{"formula": "silicon carbide", "sg": "P6_3mc, hexagonal", "case": "-0.5% biaxial strain in the (0001) plane", "xc": "AM05", "computed smallest direct gap [eV]": 2.966, "experimental value": "unstrained SiC (cubic, F-43m): smallest direct gap 6.0 eV (300 K)"}
{"formula": "Sc3AlN4", "sg": "Cmmm", "case": "+0.8% biaxial strain in the (001) plane", "xc": "RPBE", "computed smallest direct gap [eV]": 0.399}
{"formula": "Hf4O10Zr", "sg": "C2/m, monoclinic", "case": "at 10 GPa", "xc": "HSE06@PBE", "computed smallest direct gap [eV]": 5.714}
{"formula": "lithium niobite (LiNbO2)", "case": "-3.6% uniaxial strain along [0001]", "xc": "DFT (PBEsol)", "computed smallest direct gap [eV]": 1.605}
{"formula": "FIPb", "case": "free-standing 2D crystal", "xc": "hybrid DFT (HSE06)", "computed smallest direct gap [eV]": 3.673}
{"formula": "GeSiW", "sg": "P3_212, trigonal", "case": "+1.5% uniaxial strain along [0001], other dimensions held", "xc": "PBE0", "computed smallest direct gap [eV]": 1.578}
{"formula": "Bi2Te3", "sg": "R-3m", "xc": "DFT (PBE)", "computed smallest direct gap [eV]": 0.261, "experimental value": "smallest direct gap 0.18 eV"}
{"formula": "PbSnO3", "sg": "P4mm", "case": "on the lattice of PbTiO3", "xc": "HSEsol", "computed smallest direct gap [eV]": 3.903, "experimental value": "unstrained PbSnO3 (Fd-3m): band gap 2.8 eV (powder, UV-vis diffuse reflectance)"}